| formula | symmetry | system | method | calculated electronic band gap [eV] | experimental value |
|---|---|---|---|---|---|
| orthorhombic CaO3 | #41 | - | HSE06 | 4.8 | - |
| Ti3AlO | Cmcm | (110) surface, 11.6 Å film | HSE06 | 0.0 | - |
| tetragonal FrLiHgSe2 | #119 | (100)-oriented surface, t_film = 8.8 Å | HSE03 | 2.1 | - |
| monoclinic Na2LaSbTe3S | #6 | - | HSE06 | 1.6 | - |
| ZrTa2Ru4Ga | C2/m | - | r2SCAN | 0.0 | - |
| orthorhombic Ti2BN | #63 | (001)-oriented surface, t_film = 9.0 Å | HISS | 0.0 | - |
| Cs2ZrCl4Br2 | C2/m | (110) surface, 12.7 Å film | TM | 3.4 | - |
| ScNi3Ga2 | P63/mmc | (10-10) surface, 3.5 Å film | HSE06 | 0.0 | - |
| CdSiO3 | R-3 | - | r2SCAN | 3.0 | CdSiO3 (P21/c): band gap = 5.1 eV (powder, 10 K, synchrotron UV-VUV luminescence excitation edge) |
| tetragonal CoPt2Pd2 | #139 | (110)-oriented surface, t_film = 3.8 Å | PBEsol+DMFT | 0.0 | - |
| BaSrSO | I-4m2 | - | LDA (VWN) | 1.9 | - |
| tetragonal ScZrSi | #129 | (100)-oriented surface, t_film = 4.0 Å | PBEsol | 0.0 | - |